Simulation summary

Within GGA-PBEsol, tetragonal Mn2Al (I4/mcm) (remark: not the ground state; doubtful; without LO-TO splitting) is found to have a maximum zone-center phonon frequency (no LO-TO splitting) of 611 cm-1.

tetragonal Ti2PdCu (P4/mmm) was studied in GGA-PBEsol (remark: without LO-TO splitting), where its maximum zone-center phonon frequency (no LO-TO splitting) equals 284 cm-1.

Ba3Mg2Cu2As4 (P-3m1) was studied in GGA-PBEsol (remark: without LO-TO splitting), where its maximum zone-center phonon frequency (no LO-TO splitting) equals 280 cm-1.

trigonal HfMo2O8 (P-3m1) (-3.6% biaxial strain parallel to (0001)) was studied in vdW-DF2 (remark: without LO-TO splitting), where its maximum zone-center phonon frequency (no LO-TO splitting) equals 995 cm-1.

CdS (R3m) (+2.25% biaxial strain in the (0001) plane, other dimensions held) was studied in MACE-MPA-0 (machine-learned potential) (remark: without LO-TO splitting), where its maximum zone-center phonon frequency (no LO-TO splitting) equals 259 cm-1. Experimentally, CdS (F-43m) has a highest zone-centre phonon of 246 cm⁻¹ (film, 4.1 nm, 100 K, in situ resonant Raman).

Within r²SCAN, monoclinic InCu3O2 (P2) (remark: without LO-TO splitting) is found to have a maximum zone-center phonon frequency (no LO-TO splitting) of 659 cm-1.

Within LDA, orthorhombic CaF2 (remark: without LO-TO splitting) is found to have a maximum zone-center phonon frequency (no LO-TO splitting) of 437 cm-1. Experimentally, CaF2 (fluorite, Fm-3m) has a highest zone-centre phonon of 323 cm⁻¹ (single crystal, 300 K, Raman spectroscopy).

Within HSE, rhombohedral BaSbO3 (R3) (at the lattice parameters of BaBiO3) (remark: without LO-TO splitting) is found to have a maximum zone-center phonon frequency (no LO-TO splitting) of 684 cm-1. In experiments on unstrained BaSbO3 (breathing-distorted cubic perovskite, Fm-3m), the highest zone-centre phonon is 672 cm⁻¹ (powder, Raman scattering).

Within r²SCAN, tetragonal Mg2Sc2Ni (I4/mmm) (remark: without LO-TO splitting) is found to have a maximum zone-center phonon frequency (no LO-TO splitting) of 282 cm-1.

Within r²SCAN, trigonal TlPbGaCl6 (P3) (remark: without LO-TO splitting) is found to have a maximum zone-center phonon frequency (no LO-TO splitting) of 293 cm-1.

Within HSE06+D3, Li2ZrI6 (R-3) (remark: without LO-TO splitting) is found to have a maximum zone-center phonon frequency (no LO-TO splitting) of 254 cm-1.

hexagonal ZrPd2Zn (P63/mmc) was studied in PET-OMAD-S (machine-learned potential) (remark: without LO-TO splitting), where its maximum zone-center phonon frequency (no LO-TO splitting) equals 220 cm-1.

Within rVV10, InBiS3 (Cmc21) (remark: without LO-TO splitting) is found to have a maximum zone-center phonon frequency (no LO-TO splitting) of 275 cm-1.

rhombohedral LaH2Br (R-3m) was studied in HSE06+D3 (remark: without LO-TO splitting), where its maximum zone-center phonon frequency (no LO-TO splitting) equals 1116 cm-1.

Within rVV10, tetragonal O (P42/mnm) (remark: without LO-TO splitting) is found to have a maximum zone-center phonon frequency (no LO-TO splitting) of 1500 cm-1.

orthorhombic Fe5Si (Cmmm) was studied in GGA-PBEsol (remark: doubtful: it relaxed to a cell whose proportions differ from the given one's by over 8%; without LO-TO splitting), where its maximum zone-center phonon frequency (no LO-TO splitting) equals 356 cm-1.